Simulation summary

PbSiPAs (space group R3m, rhombohedral) by rev-vdW-DF2 -> length of lattice vector a 3.435 Å, unit-cell parameter c 27.57 Å, ρ_calc 6.034 g/cc, mean NN distance 2.445 Å, shortest P–neighbor distance in the first coordination shell 2.260 Å, largest P–ligand distance in the first coordination shell 2.260 Å
K3RbNa4S4 (space group P-43m) by PET-OMat-S (machine-learned potential) -> ΔH_f -1.00 eV per atom
W₂MoO₉ (space group Cmmm, orthorhombic), +2% [010] uniaxial strain, lateral dimensions fixed by DFT-PBEsol (remark: doubtful: the gap is so narrow that the bands may be inverted) -> m_e* 0.22 m0
Mo2Se2TeS, sheet, +1.5% biaxial strain in its plane by DFT-PBE -> frequency of the lowest Γ-point optical mode (negative values denote imaginary frequencies) 94.77 1/cm
TaMoCo₆ (space group P4/mmm, tetragonal) by EAM (force field) -> frequency of the lowest Γ-point optical mode (negative values denote imaginary frequencies) 121.1 1/cm
NbCrN₂ (space group Pmm2, orthorhombic), +1.2% [001] uniaxial strain by WC -> average DOS within approximately ±0.2 eV of the Fermi level 0.469 states/eV per atom, average v_F 2.621 10⁵ m/s, strain energy per atom 2.391 meV per atom, σ_uniaxial (tensile > 0) 6.714 GPa
SiCO₄ (space group C2, monoclinic), under an applied pressure of 2.5 GPa by PBE0@PBE -> theoretical electronic band gap 7.73 eV
hafnium nitride (space group P6₃/mmc, hexagonal), +1.2% [0001] uniaxial strain by revPBE (remark: doubtful) -> average v_F 4.946 10⁵ m/s
Hf3Ge3N8 (space group R3) by DFT-PBEsol -> frequency of the lowest Γ-point optical mode (negative values denote imaginary frequencies) 36.23 1/cm, mean electronic dielectric constant ε_∞ 6.738, mean long-wavelength refractive index 2.596
Bi₂InSbTe₆, 2D sheet, +2% in-plane biaxial strain by rSCAN (remark: doubtful) -> VBM depth below vacuum 5.48 eV
ditantalum silicide (space group I4/mcm, tetragonal), under biaxial strain of +1% in the (100) plane by DFT (LDA) -> frequency of the lowest Γ-point optical mode (negative values denote imaginary frequencies) 103.6 1/cm
InGaAlAs₃ (space group P3m1, trigonal) by SevenNet-0 (machine-learned potential) (remark: without LO-TO splitting) -> highest-frequency Γ mode without LO–TO splitting 289 1/cm
Zn₂SSe (space group P3m1, trigonal) by DFT-PBEsol -> frequency of the lowest Γ-point optical mode (negative values denote imaginary frequencies) 40.87 1/cm
δ′-niobium nitride by SevenNet-0 (machine-learned potential) -> θ_D from the mean sound velocity 623.0 K; vs measured: NbN (hexagonal epsilon-NbN, P63/mmc): Debye temperature 738 K (ceramic, 300 K, from elastic constants, ultrasonic interferometry)
AlYO₃ (space group P3m1, trigonal) by DFT (LDA) (remark: doubtful: the cell is unstable against strain in DFT) -> elastic stiffness coefficient c11 273.8 GPa, elastic stiffness coefficient c12 157.8 GPa, elastic stiffness coefficient c13 77.79 GPa, elastic stiffness coefficient c33 96.27 GPa, elastic stiffness coefficient c44 65.38 GPa
CrW₃C₂N₂ (space group Fmm2, orthorhombic), under biaxial strain of +1.2% in the (001) plane by DFT (r2SCAN) -> average DOS within approximately ±0.2 eV of the Fermi level 0.387 states/eV per atom, strain energy per atom 7.918 meV per atom, average in-plane stress (tensile positive) 10.53 GPa